[r²SCAN] ordered K0.75Li0.25Ge [Pnma, orthorhombic]: calculated bandgap = 1.5 eV
[r2SCAN+U+rVV10] AgCrF7 [P21/m]: calculated bandgap = 0.3 eV
[r2SCAN+rVV10] Au2IrSe6W [P-1, triclinic]: crystallographic density Dx = 8.97 g/cc, decomposition energy (negative if stable) = 56 meV per atom, atomization energy per atom = 4.29 eV atom⁻¹
[the learned potential PET-MAD, at its own relaxed structure and not DFT's] BiCaRh [Pnma, orthorhombic]: mean atomic volume of the MLFF-optimized structure = 22.87 Å³/atom, formation energy from a machine learning potential at its own optimized geometries = -0.640 eV atom⁻¹, energy relative to competing phases from a machine-learning potential at its own optimized geometries = 45 meV per atom
[PBEsol] CoLiPb10Pd10Zr10 [C222, orthorhombic] (remark: the magnetic order is undecided): largest atomic magnetic moment = 1.04 μ_B, spontaneous magnetization = 0.00 T, absolute value of the spin polarization at EF = 0.00 %, lowest energy among non-FM spin configurations, referenced to FM = -2 meV per magnetic atom
[r²SCAN] Ti5NiN [Fd-3m]: calculated bandgap = 0.0 eV
[r²SCAN] FLa [P4/nmm, tetragonal]: net magnetic moment μ = 0.0 μB per atom
[HSE06] Cs2InS4Tl [C2, monoclinic]: net magnetic moment μ = 0.0 μB per atom
[r²SCAN] ZrRu2O5 [Pmn21]: crystallographic density Dx = 6.69 g/cc, decomposition energy (negative if stable) = 106 meV per atom, atomization energy per atom = 6.03 eV atom⁻¹, total DOS at the Fermi energy = 0.26 per eV per atom
[r²SCAN] O5Sr2Y2 [P2_1/m, monoclinic]: volume per atom = 15 Å³/atom
[r2SCAN+U] Ca2Mn3O8 [C2/m, monoclinic]: volume per atom = 12 Å³/atom; vs experiment: volume 11.53 Å³/atom (diffraction)
[r²SCAN] AsB4C4Fe2PSr3 [Aea2, orthorhombic]: lowest energy among non-FM spin configurations, referenced to FM = -278 meV per magnetic atom
[r²SCAN] CoN4NbSr3 [Pnna, orthorhombic]: largest atomic magnetic moment = 1.70 μ_B, spontaneous magnetization = 0.00 T, lowest energy among non-FM spin configurations, referenced to FM = -3 meV per magnetic atom
[r2SCAN+rVV10] SnSF2 [P1]: crystallographic density Dx = 4.33 g/cc, decomposition energy (negative if stable) = 48 meV per atom, atomization energy per atom = 3.93 eV atom⁻¹
[r2SCAN+rVV10] CoH2Li2 [I4/mmm, tetragonal]: volume per atom = 8 Å³/atom
[r²SCAN] BaFe2N4Ni2 [P4/nbm, tetragonal] (remark: the magnetic order is undecided): net magnetic moment μ = 0.0 μB per atom